Simulation summary

When α-Sn (Fd-3m) is calculated with RPBE (remark: without LO-TO splitting), the ω_max(Γ) is 170 cm-1. Measurements on Sn (alpha-Sn, diamond structure, Fd-3m) find a highest zone-centre phonon of 197 cm⁻¹ (film, Raman spectroscopy).
When NiAl2O4 (Fd-3m) (-0.75% uniaxial strain along [110]) is calculated with rigid-ion Morse (force field), the volume per atom is 9.3 Å³/atom.
We ran PET-MAD-S 1.6 (machine-learned potential) on B2 AlRu (Pm-3m, cubic) (lattice parameters set to RuGa values) and found that its incompressibility is 185 GPa. As measured, unstrained AlRu (Pm-3m) has a bulk modulus of 208 GPa (polycrystal, experimental column of Table 8).
When Ti2PbSrO6 (I-42m, tetragonal) is calculated with WC, the calculated energy gap is 1.89 eV. When Pb0.5Sr0.5TiO3 (alloy) is measured, the optical gap is 3.55 eV (film).
We ran PET-OMat-S (machine-learned potential) on TiZrGeSi3 (C2, monoclinic) and found that its softest optical mode frequency at q = 0 (negative if unstable) is 133.6 cm-1.
We ran DFT-PBEsol on KCs4F5 (C2/m, monoclinic) (remark: doubtful) and found that its hole effective mass (harmonic mean over directions) is 3.323 mₑ.
When AlSc2Cu3O6 (C2/m, monoclinic) is calculated with DFT (LDA), the ΔHf is -2.58 eV per atom.
When Sc3NSe3 (P-62m, hexagonal) (+1.5% [11-20] uniaxial strain) is calculated with DFT-PBEsol, the avg. transverse strain εT is -0.351 %.
When HfBa2O4 (I4/mmm, tetragonal) is calculated with DFT-PBEsol, the total (electronic + ionic) dielectric constant is 28.0.
When Re3NbS4Se4 (P3m1, trigonal) is calculated with PBE+D3(BJ), the mean density of states in a window of roughly ±0.4 eV centred on EF is 0.744 states/eV per atom.
We ran BLYP on Ni2NbZr (Pm, monoclinic) and found that its volume per atom is 16.4 Å³/atom.
We ran PET-MAD-S 1.6+D3(BJ) (machine-learned potential) on stannite SnCdCu2Se4 (I-42m, tetragonal) (+2% [110] uniaxial strain) and found that its elastic strain energy is 1.663 meV atom⁻¹ and its uniaxial stress (+ tensile, − compressive) is 1.108 GPa.
When NiCoSi4 (C2/m, monoclinic) (-1.5% [001] uniaxial strain) is calculated with DFT-PBE, the maximum distance from Si to its first-shell neighbors is 2.728 Å and the avg. transverse strain εT is 0.474 %.
We ran DFT-PBE on Ge3Si3N8 (Pm, monoclinic) ((100) biaxial strain, ε = +2.4%) and found that its lattice parameter a is 7.841 Å, its b is 3.098 Å, its cell parameter along the c axis is 8.094 Å, its density is 4.065 g cm⁻³, its average nearest-neighbor distance is 1.791 Å and its minimum distance from Si to its nearest neighbors is 1.747 Å.
When Ba3CoTa2O9 (P-3m1) is calculated with DFT-r2SCAN, the net spin moment is 0.20 μ_B/atom. Experimentally, it has a saturation moment per atom of 0.1033 μB (hexagonal (trigonal) triple perovskite, powder, 2.1 K, magnetisation isotherm).
We ran DFT-r2SCAN on ZrGeO4 (I-4m2, tetragonal) (under biaxial strain of +4.5% in the (110) plane, other dimensions fixed) and found that its calculated energy gap is 2.95 eV.